DFT results

Calculations on coesite (silicon dioxide) (#15) (+0.5% biaxial strain in the (010) plane) with PBEsol yield a volume of 12 Å³/atom. Experimentally, unstrained SiO2 (C2/c) has a volume of 12.71 Å³/atom (diffraction).
With r²SCAN+SOC, we obtain for NbLiCu4 (F-43m) a volume of 13 Å³/atom.
With HSE06+D3, we obtain for GaBNAs (#187) a volume of 17 Å³/atom.
Calculations on CaAs2 (#11) with AM05 yield a volume of 23 Å³/atom.
With PBEsol, we obtain for BaRh2GaAs (#107) (+0.5% biaxial strain in the (100) plane) a volume of 21 Å³/atom.
With GFN1-xTB (tight binding), we obtain for rhombohedral boron nitride (+3% uniaxial strain along [11-20]) a volume of 9 Å³/atom. As measured, unstrained BN (F-43m) has a volume of 5.91 Å³/atom (diffraction).
With LDA, we obtain for Sc2GeSe4 (#166) a volume of 24 Å³/atom.
Calculations on ScPt2Sn (#123) with AM05 yield a volume of 17 Å³/atom. Measurements on ScPt2Sn (Fm-3m) find a volume of 17.28 Å³/atom (diffraction).
With TM, we obtain for CdZnTe2 (#160) a volume of 31 Å³/atom.
With BEEF-vdW, we obtain for LuCuGa (#194) a volume of 19 Å³/atom.
With PBEsol, we obtain for Zr4Ta4Ag3Au (#107) a volume of 19 Å³/atom.
With PBEsol, we obtain for Ni2CuAl (Pmmm) a volume of 11 Å³/atom.
Calculations on CaLaNi (#63) with PBEsol yield a volume of 28 Å³/atom.
With HSE06, we obtain for tungsten diphosphide (#71) a volume of 15 Å³/atom. Experiment gives WP2 (Cmc21) a volume of 14.64 Å³/atom (diffraction).
With r2SCAN, we obtain for Cs2HfI6 (Fm-3m) a volume of 46 Å³/atom. In experiments on it, the volume is 43.46 Å³/atom (diffraction).
Calculations on VFe (#11) with r2SCAN (remark: not the ground state; doubtful) yield a volume of 12 Å³/atom. Measurements on VFe (Pm-3m) find a volume of 12.32 Å³/atom (diffraction).